Computed values

compound; symmetry; theory; volume per atom [Å3/atom]; lab value
LiBiF6; R-3; DFT (PBE); 15.3; volume = 13.55 Å³/atom (diffraction)